| Crystal | Symmetry | Case | Functional | Remark | Volume [Å³/atom] | experiment |
|---|---|---|---|---|---|---|
| GeSi₃O₈ | P3 | - | rigid-ion Morse (force field) | - | 17.6 | - |
| RuTiSr₂O₆ | P4/mmm | - | PET-OMAD-S (machine-learned potential) | - | 11.8 | - |
| Al₄Se₃Te₃ | P2/m | - | PBE+D3(BJ) | - | 23.8 | - |
| CuAu-ordered AlGaAs2 | P-4m2 | -0.5% uniaxial strain along [100] | LDA | - | 22.1 | - |
| Co₃Fe₁₃ | P4/mmm | - | MEAM (force field) | - | 11.6 | - |
| tetragonal TiPbO₃ | P4mm | uniaxially strained by +2.4% along [110] | PET-OMat-S+D3(BJ) (machine-learned potential) | - | 12.8 | unstrained TiPbO3 (P4mm): volume 12.67 Å³/atom (158 K, diffraction) |
| Ni₃CoSi₄ | Pm | pressure: 12 GPa | SevenNet-l3i5 (machine-learned potential) | doubtful: it relaxed to a cell whose proportions differ from the given one's by over 8% | 11.4 | - |
| Zn₅SSe₂Te₂ | Imm2 | uniaxially strained by -2.4% along [100] | CHGNet 0.3.0 (machine-learned potential) | - | 25.1 | - |
| B4Sb3P | P-43m | - | PBE | - | 16.5 | - |
| Os₄Al₁₃ | C2/m | - | SCAN | - | 15.1 | - |
| CoAgAl | P3m1 | - | PBE | - | 14.5 | - |
| Sn5Si3 | P1 | - | revTPSS | - | 25.4 | - |
| rocksalt ZrN | - | - | PBEsol | - | 11.8 | volume 11.99 Å³/atom (diffraction) |
| GaIn₄CuS₈ | F4̄3m | - | PBE | - | 21.9 | - |
| ZnCd3O4 | P-43m | - | MACE-MPA-0 (machine-learned potential) | - | 15.7 | - |
| In2Ga2P3As | Pm | - | GFN1-xTB (tight binding) | - | 24.2 | - |
| ZnCdTe₂ | Pmn2₁ | -1% (001) biaxial strain | bond-order (force field) | - | 30.2 | - |
| B2 ZrCu | - | -2% (111) biaxial strain | PET-OMat-S (machine-learned potential) | - | 17.1 | - |
| alpha-ThSi₂ | - | - | r2SCAN | - | 20.5 | volume 20.35 Å³/atom (diffraction) |
| fluorite-type CoSi2 | Fm-3m | +1.5% biaxial strain in the (001) plane | PBEsol | - | 12.6 | unstrained CoSi2 (Fm-3m): volume 12.87 Å³/atom (diffraction) |
| Ti₃SrBa₂O₉ | Cmmm | +1% (001) biaxial strain | rigid-ion Morse (force field) | - | 12.7 | - |
| 4H-SnSe₂ | - | - | LDA | - | 24.6 | SnSe2 (P-3m1): volume 25.64 Å³/atom (diffraction) |
| Zn₂SeTe | P6̄m2 | - | MACE-MPA-0 (machine-learned potential) | - | 21.7 | - |
| K4PbO4 | P-1 | - | r2SCAN | - | 20.9 | volume 20.79 Å³/atom (diffraction) |